First-principles data

Q: What does MACE-MPA-0+D3(BJ) (machine-learned potential) give for BeCd4Zn3S8 [Pm, monoclinic]?
A: The GH is 22.09 GPa and the VRH-averaged elastic modulus E is 59.64 GPa.

Task: estimate the SevenNet-0 (machine-learned potential) result for LaNdFeO4 [I4mm, tetragonal].
Answer: GH 50.93 GPa, VRH-averaged elastic modulus E 135.6 GPa, C11 237.7 GPa, C12 149.6 GPa, C13 73.16 GPa and C33 180.2 GPa

Task: estimate the PET-OMAD-S (machine-learned potential) result for Sc3NbN4 [Pm-3m, cubic].
Answer: GH 176.0 GPa, VRH-averaged elastic modulus E 420.5 GPa, C11 499.8 GPa, C12 94.50 GPa and C44 160.1 GPa

Q: What does PET-OMAD-S (machine-learned potential) give for TiTaC2 [P4/mmm, tetragonal]?
A: The GH is 171.1 GPa, the VRH-averaged elastic modulus E is 423.9 GPa, the C11 is 489.2 GPa, the C12 is 217.1 GPa, the C13 is 100.0 GPa and the C33 is 623.7 GPa.

Q: What does PET-OMat-S (machine-learned potential) give for Pd2GeSi [P21]?
A: The GH is 22.33 GPa, the VRH-averaged elastic modulus E is 61.09 GPa, the isotropic Poisson ratio (VRH) is 0.368, the longitudinal wave velocity of the polycrystalline aggregate is 3.599 km s⁻¹, the polycrystalline transverse sound velocity is 1.646 km s⁻¹ and the Debye temperature from elastic constants is 220.2 K.

Task: estimate the PET-OMat-S (machine-learned potential) result for CoAg2Cu [Pmm2, orthorhombic].
Answer: GH 31.51 GPa, VRH-averaged elastic modulus E 86.49 GPa, isotropic Poisson ratio (VRH) 0.372, longitudinal wave velocity of the polycrystalline aggregate 4.037 km s⁻¹, polycrystalline transverse sound velocity 1.821 km s⁻¹ and Debye temperature from elastic constants 249.1 K

Task: estimate the PET-OMat-S (machine-learned potential) result for InAl2N2As [P3m1, trigonal].
Answer: GH 24.29 GPa, VRH-averaged elastic modulus E 67.13 GPa, C11 206.3 GPa, C12 89.76 GPa, C13 15.31 GPa and C33 206.4 GPa

Q: What does SevenNet-l3i5 (machine-learned potential) give for LaTi2S4I [P4/mmm, tetragonal]?
A: The GH is 21.77 GPa, the VRH-averaged elastic modulus E is 57.83 GPa, the C11 is 138.0 GPa, the C12 is 60.03 GPa, the C13 is 23.14 GPa and the C33 is 65.99 GPa.

Q: What does MACE-MPA-0 (machine-learned potential) give for NaLiTa2O6 [R32, rhombohedral]?
A: The GH is 85.79 GPa, the VRH-averaged elastic modulus E is 213.8 GPa, the C11 is 264.4 GPa, the C12 is 56.00 GPa, the C13 is 92.31 GPa and the C33 is 256.1 GPa.

Task: estimate the PET-OMat-S (machine-learned potential) result for TaNbP2 [P-6m2, hexagonal].
Answer: GH 120.4 GPa, VRH-averaged elastic modulus E 299.1 GPa, C11 278.4 GPa, C12 124.9 GPa, C13 131.1 GPa and C33 444.4 GPa

Task: estimate the PBE+D3(BJ) result for W2S3Se [P3m1, trigonal].
Answer: GH 48.71 GPa, VRH-averaged elastic modulus E 116.6 GPa, C11 240.3 GPa, C12 48.43 GPa and C13 11.47 GPa

Q: What does PET-MAD-S 1.6 (machine-learned potential) give for Li4AgI5 [R-3m, rhombohedral]?
A: The GH is 14.60 GPa, the VRH-averaged elastic modulus E is 36.37 GPa, the C11 is 43.69 GPa, the C12 is 13.71 GPa, the C13 is 13.49 GPa and the C33 is 45.11 GPa.

Task: estimate the GFN1-xTB (tight binding) result for wurtzite InAs [P63mc].
Answer: GH 14.67 GPa, VRH-averaged elastic modulus E 40.31 GPa, C11 73.50 GPa, C12 44.45 GPa, C13 37.86 GPa and C33 90.93 GPa
In experiments on InAs (F-43m), the shear modulus is 29.5 GPa (isotropic average of measured elastic constants) and the Young's modulus is 74 GPa.

Task: estimate the CHGNet 0.3.0 (machine-learned potential) result for BaCaMn2O6 [P4/mmm, tetragonal] (remark: not the ground state).
Answer: GH 23.84 GPa, VRH-averaged elastic modulus E 66.54 GPa, C11 187.1 GPa, C12 47.93 GPa, C13 79.10 GPa and C33 168.6 GPa

Q: What does SevenNet-0 (machine-learned potential) give for Ta2NbN3 [Amm2, orthorhombic]?
A: The GH is 152.2 GPa, the VRH-averaged elastic modulus E is 395.9 GPa, the isotropic Poisson ratio (VRH) is 0.301, the longitudinal wave velocity of the polycrystalline aggregate is 6.540 km s⁻¹, the polycrystalline transverse sound velocity is 3.490 km s⁻¹ and the Debye temperature from elastic constants is 521.8 K.

Task: estimate the SevenNet-l3i5 (machine-learned potential) result for Ni4AuCuSn2 [Amm2, orthorhombic].
Answer: GH 30.02 GPa, VRH-averaged elastic modulus E 84.02 GPa, isotropic Poisson ratio (VRH) 0.400, longitudinal wave velocity of the polycrystalline aggregate 4.098 km s⁻¹, polycrystalline transverse sound velocity 1.676 km s⁻¹ and Debye temperature from elastic constants 233.1 K

Task: estimate the PBEsol result for magnesium monoxide.
Answer: GH 126.1 GPa, VRH-averaged elastic modulus E 299.2 GPa, C11 297.4 GPa, C12 90.04 GPa and C44 143.7 GPa
When it is measured, the shear modulus is 130.3 GPa (periclase, 298 K), the Young's modulus is 320 GPa (cubic), the C11 is 297.08 GPa (single crystal, 298 K), the C12 is 95.1 GPa (rock salt, single crystal, 300 K, Brillouin light scattering with XRD) and the C44 is 148 GPa (periclase, single crystal, 298 K).

Task: estimate the PET-MAD-S 1.6+D3(BJ) (machine-learned potential) result for ZnBAlS4 [I-4, tetragonal].
Answer: GH 35.44 GPa, VRH-averaged elastic modulus E 90.68 GPa, C11 102.1 GPa, C12 39.39 GPa, C13 60.21 GPa and C33 94.59 GPa

Q: What does PBE+D3(BJ) give for elemental sulfur [P3_121, trigonal]?
A: The GH is 9.31 GPa, the VRH-averaged elastic modulus E is 23.43 GPa, the C11 is 13.99 GPa, the C12 is 5.03 GPa and the C13 is 10.98 GPa.
Experimentally, S (Fddd) has a Young's modulus of 19.5 GPa. Experimentally, S (orthorhombic, Fddd) has a shear modulus of 5.3 GPa (single crystal, 298 K, isotropic average).

Q: What does PET-OMAD-S (machine-learned potential) give for BaSrBi6 [P4/mmm, tetragonal]?
A: The GH is 19.00 GPa, the VRH-averaged elastic modulus E is 50.08 GPa, the C11 is 63.29 GPa, the C12 is 37.96 GPa, the C13 is 36.99 GPa and the C33 is 62.09 GPa.

Task: estimate the SevenNet-0 (machine-learned potential) result for NiRhAl2 [P4/mmm, tetragonal].
Answer: GH 34.47 GPa, VRH-averaged elastic modulus E 97.12 GPa, C11 194.9 GPa, C12 171.8 GPa, C13 162.1 GPa and C33 219.4 GPa

Q: What does MACE-MPA-0 (machine-learned potential) give for Al2Co [P4/mmm, tetragonal]?
A: The GH is 75.47 GPa, the VRH-averaged elastic modulus E is 190.1 GPa, the highest Γ-point phonon frequency of the simulation cell is 421.6 cm-1, the isotropic Poisson ratio (VRH) is 0.260, the longitudinal wave velocity of the polycrystalline aggregate is 7.406 km s⁻¹ and the polycrystalline transverse sound velocity is 4.221 km s⁻¹.

Q: What does MACE-MPA-0 (machine-learned potential) give for Cu2MgSiS4 [P-3m1, trigonal]?
A: The GH is 11.49 GPa, the VRH-averaged elastic modulus E is 31.81 GPa, the C11 is 51.66 GPa, the C12 is 19.69 GPa, the C13 is 34.75 GPa and the C33 is 218.9 GPa.

Task: estimate the SevenNet-l3i5 (machine-learned potential) result for TiWO5 [Pmn2_1, orthorhombic].
Answer: GH 53.52 GPa, VRH-averaged elastic modulus E 142.9 GPa, highest Γ-point phonon frequency of the simulation cell 926.4 cm-1, isotropic Poisson ratio (VRH) 0.335, longitudinal wave velocity of the polycrystalline aggregate 6.294 km s⁻¹ and polycrystalline transverse sound velocity 3.136 km s⁻¹

Task: estimate the MACE-MPA-0 (machine-learned potential) result for CoAgCu2 [P2].
Answer: GH 46.56 GPa, VRH-averaged elastic modulus E 124.8 GPa, isotropic Poisson ratio (VRH) 0.340, longitudinal wave velocity of the polycrystalline aggregate 4.593 km s⁻¹, polycrystalline transverse sound velocity 2.262 km s⁻¹ and Debye temperature from elastic constants 318.3 K

Task: estimate the MACE-MPA-0 (machine-learned potential) result for Ti8Si5Ge3 [Pm, monoclinic].
Answer: GH 41.37 GPa, VRH-averaged elastic modulus E 111.1 GPa, isotropic Poisson ratio (VRH) 0.342, longitudinal wave velocity of the polycrystalline aggregate 5.835 km s⁻¹, polycrystalline transverse sound velocity 2.857 km s⁻¹ and Debye temperature from elastic constants 385.9 K

Task: estimate the SevenNet-0 (machine-learned potential) result for Nb2CSi [R-3m, rhombohedral].
Answer: GH 61.68 GPa, VRH-averaged elastic modulus E 167.6 GPa, C11 261.4 GPa, C12 139.4 GPa, C13 174.8 GPa and C33 289.6 GPa

Task: estimate the PET-OMat-S (machine-learned potential) result for In3GaSb4 [P-43m, cubic].
Answer: GH 18.44 GPa, VRH-averaged elastic modulus E 47.41 GPa, C11 52.30 GPa, C12 29.00 GPa, C44 25.10 GPa and isotropic Poisson ratio (VRH) 0.285

Q: What does SevenNet-0+D3(BJ) (machine-learned potential) give for ScInN2 [I4_1/amd, tetragonal]?
A: The GH is 92.30 GPa, the VRH-averaged elastic modulus E is 237.1 GPa, the C11 is 292.7 GPa, the C12 is 129.1 GPa, the C13 is 125.4 GPa and the C33 is 302.4 GPa.

Q: What does PET-OMat-S (machine-learned potential) give for In2AlSb2As [P3m1, trigonal]?
A: The GH is 21.52 GPa, the VRH-averaged elastic modulus E is 55.49 GPa, the C11 is 76.23 GPa, the C12 is 31.60 GPa, the C13 is 23.08 GPa and the C33 is 86.93 GPa.

Q: What does PET-OMat-S (machine-learned potential) give for TiMoN2 [P-6, hexagonal]?
A: The GH is 138.8 GPa, the VRH-averaged elastic modulus E is 356.6 GPa, the C11 is 441.1 GPa, the C12 is 213.4 GPa, the C13 is 148.2 GPa and the C33 is 589.1 GPa.

Task: estimate the PBE result for CuAu-I ordered InGaAs2 [P-4m2] (remark: doubtful).
Answer: GH 28.28 GPa, VRH-averaged elastic modulus E 72.11 GPa, C11 89.93 GPa, C12 30.39 GPa, C13 39.25 GPa and C33 83.32 GPa